Within PET-OMAD-S (machine-learned potential), ZnRhHf$_{2}$ (Fm$\bar{3}$m) (remark: without LO-TO splitting) is found to have a top zone-centre optical mode of 166 1/cm.

Within GGA-PBEsol, Y2Ir6B (Fm-3m) (remark: without LO-TO splitting) is found to have a top zone-centre optical mode of 618 1/cm.

Within PET-OMAD-S (machine-learned potential), BaTiS3 (C2/m) (on the lattice of BaHfS3) (remark: without LO-TO splitting) is found to have a top zone-centre optical mode of 354 1/cm. Experimentally, unstrained BaTiS3 (hexagonal room-temperature phase, P63cm) has a highest zone-centre phonon of 385 cm⁻¹ (300 K, polarized Raman).

ZnAg$_{3}$Sc$_{2}$Mg$_{2}$ (P$\bar{4}$m2) was studied in GGA-PBEsol (remark: without LO-TO splitting), where its top zone-centre optical mode equals 251 1/cm.

Zr$_{2}$C (P$\bar{3}$m1) was studied in SevenNet-l3i5 (machine-learned potential) (remark: without LO-TO splitting), where its top zone-centre optical mode equals 527 1/cm.

AlGaPAs (R3m) (-3% uniaxial strain along [0001], other dimensions held) was studied in HSE06 hybrid DFT (remark: without LO-TO splitting), where its top zone-centre optical mode equals 457 1/cm.

Within PET-MAD-S 1.6 (machine-learned potential), Pb$_{2}$GeTe$_{2}$F$_{2}$ (P$\bar{4}$m2) (on the lattice of Ba2GeTe2F2) (remark: without LO-TO splitting) is found to have a top zone-centre optical mode of 199 1/cm.

CuSi$_{2}$P$_{3}$ (Imm2) (-2% biaxial strain in the (100) plane) was studied in r2SCAN meta-GGA (remark: without LO-TO splitting), where its top zone-centre optical mode equals 548 1/cm.